Task: estimate the DFT (PBEsol) result for a (10-10)-oriented ordered Hf0.5Zr0.5C surface (R-3m) (3.8 Å film).
Answer: calculated electronic band gap 0.4 eV

In the lab, bulk GaP (zinc blende, F-43m) shows a band gap of 2.26 eV (indirect).
Task: estimate the DFT (r2SCAN) result for a (110)-oriented zincblende GaP surface (F-43m) (7.7 Å film).
Answer: calculated electronic band gap 1.5 eV

In experiments on BiInS3 (Pnma), the band gap is 1.3 eV (film, 500 nm, optical absorption).
Task: estimate the HSE06@PBE result for BiInS3 (P21/m).
Answer: calculated electronic band gap 1.9 eV

Task: estimate the DFT (LDA) result for a (100)-oriented ScVSn2 surface (Pmn21) (6.4 Å film).
Answer: calculated electronic band gap 0.0 eV

Q: What does PBE+D3 give for a (11-20)-oriented In4AlPAs4 surface (R3m) (4.3 Å film)?
A: The calculated electronic band gap is 1.8 eV.

Q: What does DFT (PBEsol) give for Cd8Te3SSe4 (R3m)?
A: The calculated electronic band gap is 0.2 eV.

Q: What does DFT (PBE) give for a (11-20)-oriented PtCoSi4 surface (R-3m) (5.8 Å film)?
A: The calculated electronic band gap is 0.0 eV.

Task: estimate the HSE03 result for a sheet of Sb2Se2Te (R-3m) (1 layer).
Answer: calculated electronic band gap 1.1 eV